Calculated properties

## monoclinic Lu$_{2}$O$_{3}$, Lu$_{i}^{×}$ center, supercell size: 30 atoms
DFT-HSE06 results
theoretical max. energy gap near E$_{F}$: 4.260 eV
theoretical highest occupied to lowest unoccupied eigenvalue gap: 0.000 eV
experiment: undoped Lu2O3 (cubic, Ia-3): band gap 5.8 eV

## ZnTe, Pd$_{Zn}$ center, on 1 of 16 sublattice sites
DFT-HSE06 results
theoretical max. energy gap near E$_{F}$: 1.615 eV
theoretical highest occupied to lowest unoccupied eigenvalue gap: 0.000 eV
experiment: undoped ZnTe (F-43m): band gap 2.26 eV

## Ba2ZrTiO6 (Fm-3m)
DFT-HSE06 results
theoretical max. energy gap near E$_{F}$: 3.883 eV
theoretical highest occupied to lowest unoccupied eigenvalue gap: 3.883 eV
experiment: Ba2ZrTiO6 (alloy, Pm-3m): band gap 3.3 eV (diffuse reflectance)

## Na$_{2}$YAgI$_{6}$ (R3), V$_{I}^{×}$ center (4-fold site), supercell size: 30 atoms
DFT-HSE06 results
theoretical max. energy gap near E$_{F}$: 1.885 eV
theoretical highest occupied to lowest unoccupied eigenvalue gap: 1.035 eV
total magnetization of the cell: 1 μB
max. atomic spin moment m$_{s}$: 0.268 μB

## NaAg$_{3}$S$_{2}$ (Fd$\bar{3}$m)
DFT-PBEsol results
theoretical max. energy gap near E$_{F}$: 0.966 eV
theoretical highest occupied to lowest unoccupied eigenvalue gap: 0.966 eV

## MgSc2GeO6 (R3), neutral Mg-on-Sc antisite (site 1 of 2), 40-atom cell
MS2 results
theoretical max. energy gap near E$_{F}$: 4.674 eV
theoretical highest occupied to lowest unoccupied eigenvalue gap: 0.000 eV

## BaSr$_{2}$GaO$_{4}$F (I4/mcm)
DFT-HSE06 results
theoretical max. energy gap near E$_{F}$: 5.726 eV
theoretical highest occupied to lowest unoccupied eigenvalue gap: 5.726 eV

## MgAl$_{2}$Se$_{4}$ (P$\bar{4}$2m)
optB88-vdW results
theoretical max. energy gap near E$_{F}$: 2.194 eV
theoretical highest occupied to lowest unoccupied eigenvalue gap: 2.194 eV

## GeSi$_{11}$ (R3), Al$_{Ge}$ center, on 1 of 4 sublattice sites
DFT (LDA) results
theoretical max. energy gap near E$_{F}$: 0.288 eV
theoretical highest occupied to lowest unoccupied eigenvalue gap: 0.000 eV

## PbZrO$_{3}$ (Pbam)
DFT-HSE06 results
theoretical max. energy gap near E$_{F}$: 3.871 eV
theoretical highest occupied to lowest unoccupied eigenvalue gap: 3.871 eV

## SrS2 (C2/c)
DFT-r2SCAN results
theoretical max. energy gap near E$_{F}$: 1.740 eV
theoretical highest occupied to lowest unoccupied eigenvalue gap: 1.740 eV
experiment: SrS2 (C2/c): band gap 2.47 eV (nanostructure, diffuse reflectance)

## Ga$_{6}$N$_{3}$P$_{2}$As (C222), Si$_{P}$ center, on 1 of 4 sublattice sites
DFT-HSE06 results
theoretical max. energy gap near E$_{F}$: 0.381 eV
theoretical highest occupied to lowest unoccupied eigenvalue gap: 0.217 eV
total magnetization of the cell: 1 μB
max. atomic spin moment m$_{s}$: 0.194 μB

## Li$_{2}$PdTeO$_{6}$ (R3)
M06-SX results
theoretical max. energy gap near E$_{F}$: 4.304 eV
theoretical highest occupied to lowest unoccupied eigenvalue gap: 4.304 eV

## Cu$_{2}$ZnSiS$_{4}$ (Pmn2$_{1}$)
DD-r2SCANH results
theoretical max. energy gap near E$_{F}$: 2.869 eV
theoretical highest occupied to lowest unoccupied eigenvalue gap: 2.869 eV
experiment: band gap 2.94 eV (orthorhombic, wurtzite-derived)

## KThCuS$_{3}$ (Cmcm), Cu$_{S}^{×}$ center (5-fold site), supercell size: 36 atoms
HSEsol results
theoretical max. energy gap near E$_{F}$: 1.601 eV
theoretical highest occupied to lowest unoccupied eigenvalue gap: 0.722 eV
total magnetization of the cell: 1 μB
max. atomic spin moment m$_{s}$: 0.089 μB
experiment: undoped KThCuS3 (Cmcm): optical gap 2.95 eV (at an unstated temperature, by optical spectroscopy)

## RbAg$_{3}$Br$_{6}$ (P1)
DFT-HSE06 results
theoretical max. energy gap near E$_{F}$: 2.487 eV

## La$_{2}$PbSnO$_{6}$ (R3), P$_{O}$ center (3-fold site), on 1 of 24 sublattice sites
B3LYP results
theoretical max. energy gap near E$_{F}$: 2.100 eV
theoretical highest occupied to lowest unoccupied eigenvalue gap: 1.731 eV
total magnetization of the cell: 1 μB
max. atomic spin moment m$_{s}$: 0.250 μB

## InAl$_{2}$N$_{2}$P (Cm), V$_{P}^{×}$ center (next to 4 Al), supercell size: 36 atoms
DFT-HSE06 results
theoretical max. energy gap near E$_{F}$: 0.814 eV
theoretical highest occupied to lowest unoccupied eigenvalue gap: 0.417 eV
total magnetization of the cell: 1 μB
max. atomic spin moment m$_{s}$: 0.102 μB

## Ba$_{3}$SrTa$_{2}$O$_{9}$ (P$\bar{3}$m1), Al$_{Ta}$ center, on 1 of 4 sublattice sites
GW (G0W0@r2SCAN) results
theoretical max. energy gap near E$_{F}$: 2.747 eV
theoretical highest occupied to lowest unoccupied eigenvalue gap: 1.376 eV

## BaSe$_{3}$ (Pc), Bi$_{Se}$ center (site 3 of 3), on 1 of 24 sublattice sites
DFT-HSE06 results
theoretical max. energy gap near E$_{F}$: 0.846 eV
theoretical highest occupied to lowest unoccupied eigenvalue gap: 0.000 eV
experiment: undoped BaSe3 (P-421m): band gap 1.6 eV (powder, optical absorption edge)

## CsRbNa$_{2}$Se$_{2}$ (P4mm), V$_{Rb}^{×}$ center, supercell size: 24 atoms
DFT-PBEsol results
remark: doubtful: the moment doesn't fit the electron count, so bands are partly filled on this k-mesh
theoretical max. energy gap near E$_{F}$: 2.131 eV
theoretical highest occupied to lowest unoccupied eigenvalue gap: 0.000 eV

## Sr$_{2}$GeO$_{4}$ (P2$_{1}$/c), P$_{O}$ center (site 1 of 4), on 1 of 16 sublattice sites
DFT (LDA) results
remark: doubtful
theoretical max. energy gap near E$_{F}$: 1.647 eV

## KYSiS$_{4}$ (P2$_{1}$)
SCAN results
theoretical max. energy gap near E$_{F}$: 3.235 eV
theoretical highest occupied to lowest unoccupied eigenvalue gap: 3.235 eV

## GaAl$_{3}$P$_{2}$As$_{2}$ (P3m1), As$_{P}^{×}$ center (next to 4 Al), supercell size: 32 atoms
vdW-DF3-opt1 results
theoretical max. energy gap near E$_{F}$: 1.244 eV
theoretical highest occupied to lowest unoccupied eigenvalue gap: 1.244 eV

## InGa$_{2}$AlP$_{4}$ (P3m1), Tl$_{In}$ center, on 1 of 4 sublattice sites
DD-RSH-CAM results
theoretical max. energy gap near E$_{F}$: 1.790 eV
theoretical highest occupied to lowest unoccupied eigenvalue gap: 1.790 eV

## CdSn4Se5 (I4), neutral Se vacancy (next to 1 Cd and 5 Sn), 30-atom cell
DFT-HSE06 results
theoretical max. energy gap near E$_{F}$: 0.396 eV
theoretical highest occupied to lowest unoccupied eigenvalue gap: 0.396 eV

## CaB12Sn (Fm-3m)
MGGAC results
theoretical max. energy gap near E$_{F}$: 0.622 eV
theoretical highest occupied to lowest unoccupied eigenvalue gap: 0.622 eV

## Pb$_{4}$Sn$_{3}$Te$_{7}$ (P$\bar{1}$), V$_{Te}^{×}$ center (next to 2 Pb and 4 Sn), supercell size: 28 atoms
TPSSh results
remark: doubtful
theoretical max. energy gap near E$_{F}$: 0.280 eV
theoretical highest occupied to lowest unoccupied eigenvalue gap: 0.280 eV

## GaSb
r2SCAN+D3(BJ) results
theoretical max. energy gap near E$_{F}$: 0.397 eV
theoretical highest occupied to lowest unoccupied eigenvalue gap: 0.397 eV
experiment: band gap 0.81 eV (zincblende, 4 K)

## Zn$_{6}$S$_{5}$Se (C222)
DFT-r2SCAN results
theoretical max. energy gap near E$_{F}$: 2.517 eV
theoretical highest occupied to lowest unoccupied eigenvalue gap: 2.517 eV

## stannite Cu$_{2}$HgGeS$_{4}$, Nb$_{Hg}$ center, on 1 of 5 sublattice sites
vdW-DF-C09 results
remark: doubtful: the moment doesn't fit the electron count, so bands are partly filled on this k-mesh
theoretical max. energy gap near E$_{F}$: 0.335 eV
theoretical highest occupied to lowest unoccupied eigenvalue gap: 0.000 eV
experiment: undoped Cu2HgGeS4 (high-temperature orthorhombic, Pmn21): band gap 1.6 eV

## In$_{2}$AlPAs$_{2}$ (P3m1), V$_{P}^{×}$ center (next to 3 Al and 1 In), supercell size: 48 atoms
PBE0 results
remark: doubtful
theoretical max. energy gap near E$_{F}$: 0.275 eV
theoretical highest occupied to lowest unoccupied eigenvalue gap: 0.000 eV
total magnetization of the cell: 0.500 μB
max. atomic spin moment m$_{s}$: 0.052 μB